First-principles data

GGA-PBEsol run on TaNbSi3C5 (P3m1) finished: DOS near E_F (about ±0.2 eV) = 0.346 states/eV per atom
vdW-DF-cx run on MnIr8 (I4/mmm) finished: DOS near E_F (about ±0.2 eV) = 0.901 states/eV per atom, spin polarization near the Fermi level = 1.54 %, largest atomic spin magnetic moment = 2.352 μ_B
r²SCAN run on TaNbRh6 (P4/mmm), -1.5% biaxial strain in the (001) plane finished: DOS near E_F (about ±0.2 eV) = 0.485 states/eV per atom, ΔE vs. the undeformed cell = 10.20 meV/atom, average in-plane stress (tensile positive) = -7.479 GPa
LDA run on NbMo5Ir2 (P-4m2) finished: DOS near E_F (about ±0.2 eV) = 1.158 states/eV per atom
rMS-RPBEl run on SrMnAlIn2 (P4/mmm) (remark: not the ground state; doubtful) finished: DOS near E_F (about ±0.2 eV) = 0.304 states/eV per atom
GGA-PBEsol run on LiAu4 (Immm) finished: DOS near E_F (about ±0.2 eV) = 0.281 states/eV per atom, isotropic shear modulus μ (Hill approximation) = 28.89 GPa, Hill-averaged Young's modulus = 80.83 GPa, Hill-averaged Poisson ratio = 0.399, polycrystalline P-wave velocity = 3.262 km s⁻¹, shear sound speed (polycrystalline) = 1.338 km s⁻¹
vdW-DF2 run on 3R-Nb2CS2, uniaxially strained by -1.6% along [11-20] finished: DOS near E_F (about ±0.2 eV) = 0.325 states/eV per atom
OFR2 run on Mo3PtB4 (Pmmm), uniaxially strained by +1.5% along [100] finished: DOS near E_F (about ±0.2 eV) = 0.473 states/eV per atom, ΔE vs. the undeformed cell = 1.901 meV/atom, applied uniaxial stress (σ > 0 for tension) = 4.126 GPa
r²SCAN run on NiPt (Pmma), at 3 GPa finished: DOS near E_F (about ±0.2 eV) = 0.913 states/eV per atom, Fermi-surface average of v_F = 3.555 10⁵ m/s, spin polarization near the Fermi level = -62.85 %, largest atomic spin magnetic moment = 0.937 μ_B; vs experiment: Ni0.5Pt0.5 (alloy, Fm-3m) at ambient pressure: ordered moment = 0.28 μB (for Ni, magnetic diffuse neutron scattering)
MS-B86bl run on ZrZnPbAl (Pmmm) finished: DOS near E_F (about ±0.2 eV) = 0.445 states/eV per atom
rev-vdW-DF2 run on TaTi2Se4Te2 (P3m1), -2% (0001) biaxial strain (remark: doubtful: the average over energy may be far from the value at the Fermi level itself, and can even change the other way) finished: DOS near E_F (about ±0.2 eV) = 0.850 states/eV per atom
r²SCAN run on Cu3Co4Ru (Cm), on the lattice of Rh3Co4Ru finished: DOS near E_F (about ±0.2 eV) = 0.700 states/eV per atom, spin polarization near the Fermi level = -32.33 %, largest atomic spin magnetic moment = 2.060 μ_B